When CsBi2ClF6 (Pnnm, No. 58) is calculated with r²SCAN+rVV10, the density ρ is 6.27 g cm⁻³, the energy above the convex hull of competing phases is 38 meV per atom and the cohesive energy of the solid is 3.82 eV atom⁻¹.
When LuSn3 intermetallic (Pm-3m, No. 221) is calculated with r²SCAN, the calculated band-gap energy is 0.0 eV.
We ran r²SCAN on NaCaAs (P4/nmm) and found that its low-frequency dielectric constant is 17.
When KTe (P63/mmc) is calculated with an independent-particle absorption spectrum (r²SCAN, shifted to HSE06's gap), the photon energy at α = 1 × 10⁴ cm⁻¹ is 1.50 eV, the electronic contribution to the relative permittivity at the independent-particle level is 4.56, the polarization anisotropy of the absorption onset is 0.40 eV and the calculated offset of the absorption edge above Eg is 0.04 eV.
We ran r²SCAN+rVV10 on CsLiRe2O8 (cesium lithium rhenium oxide) (P-3, No. 147) and found that its density ρ is 5.15 g cm⁻³ and its cohesive energy of the solid is 5.45 eV atom⁻¹.
When RuAs2O6 (P-31m, No. 162) is calculated with r²SCAN, the formation energy per atom is -1.1 eV atom⁻¹.
We ran HSE06 on Cd2AlSbSe2 (Imm2, No. 44) and found that its V/N is 29 Å³ per atom.
When KCrThS4 (potassium chromium thorium sulfide) (I4mm, No. 107) is calculated with r²SCAN+rVV10, the largest atomic magnetic moment is 2.62 μ_B, the spontaneous magnetization is 0.23 T and the energy advantage of parallel spin alignment over the best alternative arrangement is 3 meV per magnetic atom.
When Li2Si6O13 (Cc, No. 9) is calculated with r²SCAN, the ε∞ is 2.21.
When LaRhSe (lanthanum rhodium selenide) (F-43m, No. 216) is calculated with r²SCAN, the ion-clamped dielectric constant (r²SCAN) is 14.02.
When VBO4 (I41/amd, No. 141) is calculated with HSE06, the calculated band-gap energy is 2.4 eV.
We ran r²SCAN on Cs3GaTe3 (cesium gallium telluride) (P63/m, No. 176) and found that its energy above the convex hull of competing phases is 53 meV per atom.
When OsGa2Ge (osmium gallium germanide) (P42/mnm, No. 136) is calculated with r²SCAN, the V/N is 18 Å³ per atom.
We ran r²SCAN+rVV10 on TaO2(ClO2) (Cc) (remark: without LO-TO splitting) and found that its maximum zone-center phonon frequency (no LO-TO splitting) is 959 1/cm.
When K3LuSi2O6(OH)2 (P-1, No. 2) is calculated with GGA-PBEsol, the total magnetic moment per atom is 0.0 μB/atom.
Measurements on TaON (P21/c) find a band gap of 2.25 eV (powder, optical). We ran HSE06 on beta-TaON and found that its calculated band-gap energy is 3.1 eV.